Simulation summary

| compound | space group | case | experiment | method | remark | highest zone-center phonon frequency [cm-1] |
|---|---|---|---|---|---|---|
| In2Al3BN6 | Cm | - | - | SevenNet-0 (machine-learned potential) | without LO-TO splitting | 854 |
| hcp Li | P63/mmc | +3.6% biaxial strain in the (11-20) plane, other dimensions held | - | optB88-vdW | without LO-TO splitting | 282 |
| InPbTe₂ | P4/mmm, tetragonal | - | - | MACE-MPA-0 (machine-learned potential) | without LO-TO splitting | 84 |
| Mg₂GeSiO₆ | R3, rhombohedral | - | - | PBEsol | without LO-TO splitting | 728 |
| MgGeN₂ | P3m1, trigonal | -2.25% equibiaxial strain in (0001) | - | PBE+D3(BJ) | without LO-TO splitting | 834 |
| TiS | P6₃/mmc, hexagonal | +1.5% equibiaxial strain in (0001) | - | LDA | without LO-TO splitting | 369 |
| PtS2 | P-3m1 | -1% uniaxial strain along [11-20] | PtS2 (P-3m1): highest zone-centre phonon 343 cm⁻¹ (film, Raman) | PBE+D3(BJ) | without LO-TO splitting | 332 |
| TaSSe | P3m1 | on the lattice of HfSSe | - | optB88-vdW | without LO-TO splitting | 300 |
| SrSnO₃ | Pm3̄m, cubic | at a pressure of 20 GPa | - | LDA | without LO-TO splitting | 876 |
| SiGe₁₁ | P3m1, trigonal | - | - | PET-MAD-S 1.6 (machine-learned potential) | without LO-TO splitting | 384 |
| ZrTiSiGe | Pmmm, orthorhombic | - | - | PET-OMAD-S (machine-learned potential) | without LO-TO splitting | 345 |
| CdCO₃ | R3̄c, rhombohedral | in the MgCO₃ lattice | - | RPBE | without LO-TO splitting | 1505 |
| WC-type MoN | P6̄m2, hexagonal | - | - | SevenNet-l3i5 (machine-learned potential) | without LO-TO splitting | 367 |
| GaAs | - | +2% equibiaxial strain in (001) | unstrained GaAs (F-43m): highest zone-centre phonon 268.2 cm⁻¹ (far-infrared ellipsometry) | PBE | without LO-TO splitting | 249 |
| Mn₃Ru₃In₂C₂ | P4mm, tetragonal | - | - | MACE-MPA-0 (machine-learned potential) | without LO-TO splitting | 529 |
| Sc₃In₂GaN₆ | P3m1, trigonal | - | - | PET-OMAD-S (machine-learned potential) | without LO-TO splitting | 639 |